| compound | space group | case | theory | remark | mean atomic volume [Å³ per atom] | observed |
|---|---|---|---|---|---|---|
| B4NPAs2 | Pmm2 | - | LDA | - | 15 | - |
| PtCoOSe | R3m | under uniaxial strain of +2.25% in the [1-100] direction | MACE-MPA-0 (machine-learned potential) | doubtful: it relaxed to a cell whose proportions differ from the given one's by over 8% | 15 | - |
| VAl | P-6m2 | - | PET-OMat-S (machine-learned potential) | - | 15 | - |
| β-zirconium | - | - | PET-MAD-S 1.6 (machine-learned potential) | - | 23 | volume 23.72 Å³/atom (diffraction) |
| anti-Ruddlesden-Popper Sr4Sb2O | - | - | PBE | - | 31 | - |
| Nb4ZrCN4 | R3m | under 7.5 GPa | PET-MAD-S 1.6 (machine-learned potential) | - | 11 | - |
| MoGeSi | I4mm | under uniaxial strain of -0.75% in the [001] direction | PBEsol | - | 14 | - |
| zirconium oxide | Pca21 | - | PBEsol | - | 11 | volume 11.28 Å³/atom (diffraction) |
| FePt2Ni | P4/mmm | biaxial ε∥ = +3%, (110) plane | MACE-MPA-0 (machine-learned potential) | - | 14 | - |
| CdHgBiCl | P3m1 | at 0.5 GPa | PBE | - | 37 | - |
| HfNbTi2O8 | Cmm2 | - | PET-OMat-S (machine-learned potential) | - | 12 | - |
| PbSi7 | Pm | - | PET-OMAD-S (machine-learned potential) | - | 22 | - |
| In2SeS | P-6m2 | - | PBE+D3 | - | 29 | - |
| TiNiSi2 | P4/mmm | - | PBE | - | 13 | - |
| double perovskite Cs2InSbBr6 | - | - | PBEsol | - | 38 | - |
| iron diantimonide | Pnnm | - | PBEsol | - | 19 | volume 20.32 Å³/atom (diffraction) |
| TiNiCu | I4mm | under uniaxial strain of +2% in the [110] direction | PET-OMat-S (machine-learned potential) | - | 13 | - |
| AuCu5Sn6 | P-3m1 | biaxial ε∥ = -1.5%, (10-10) plane | PBEsol | - | 19 | - |
| germanium carbide | P3m1 | - | r2SCAN | - | 12 | - |
| RuCuAl4 | I422 | +0.5% uniaxial strain along [110] | optB88-vdW | - | 16 | - |
| cubic cadmium(II) selenide | F-43m | biaxial ε∥ = +1%, (001) plane | bond-order (force field) | - | 28 | unstrained CdSe (P63mc): volume 28.05 Å³/atom (diffraction) |
| Ga2AlAsSb2 | P3m1 | - | PBEsol | - | 27 | - |
| Ca2ZrPbO6 | P4/mmm | - | PBE | - | 15 | - |
| HfSi5C3Ge3 | Pm | - | PBEsol | - | 15 | - |
| Pb3Ta2O8 | C2 | - | PBEsol | - | 15 | - |
| chalcopyrite AIS | I-42d | biaxial ε∥ = -3%, (110) plane | optB88-vdW | - | 25 | unstrained AgInS2 (I-42d): volume 24.16 Å³/atom (diffraction) |
| Hf2ZrGeO8 | Amm2 | - | PBEsol | - | 11 | - |
| PbHfO2S | P4/mmm | - | SevenNet-l3i5 (machine-learned potential) | - | 18 | - |
| silicon dicarbide | P-3m1 | - | optB86b-vdW | - | 9 | - |
| CuCo7 | P4/mmm | -1% biaxial strain in the (001) plane | MACE-MPA-0 (machine-learned potential) | - | 11 | - |
| HfMo2N3 | P-3m1 | - | PBEsol | - | 10 | - |
| h-boron nitride | - | - | GFN1-xTB (tight binding) | - | 9 | volume 9.04 Å³/atom (diffraction) |